DFT results

According to r2SCAN, Cu2Al7 [P-31m] has a cell volume per atom of 15 A^3/atom.
According to PET-MAD-S 1.6 (machine-learned potential), PdKRb₂Cl₆ [I4/m] has a Voigt–Reuss–Hill shear modulus of 7.30 GPa, a VRH Young's modulus of 19.68 GPa, an elastic stiffness coefficient c11 of 30.94 GPa, an elastic stiffness coefficient c12 of 16.95 GPa, an elastic stiffness coefficient c13 of 14.32 GPa and an elastic stiffness coefficient c33 of 41.07 GPa.
At the PET-MAD-S 1.6+D3(BJ) (machine-learned potential) level, NaCuAl2Se4 [I-4] shows a formation energy of -0.9 eV per atom.
At the PET-MAD-S 1.6 (machine-learned potential) level, Pb5SnS5Se [P3m1] (+1.2% biaxial strain in the (0001) plane) shows a frequency of the lowest Γ-point optical mode (negative values denote imaginary frequencies) of 18.14 cm-1.
According to PBEsol, Be₂Ba₃As₄ [C2/m] has an incompressibility of 44 GPa.
According to MACE-MPA-0 (machine-learned potential), BiIn₄ [P3̄m1] (+1.6% uniaxial deformation along [11̄00]) has a cell volume per atom of 29 A^3/atom.
At the HSE06 level, CdTe (cadmium telluride) (-0.5% uniaxial deformation along [111]) shows a computed smallest direct gap of 1.514 eV. As measured, unstrained CdTe (F-43m) has a band gap of 1.44 eV.
At the SOGGA level, Al₂LiAgSe₄ [I4̄] shows an incompressibility of 50 GPa.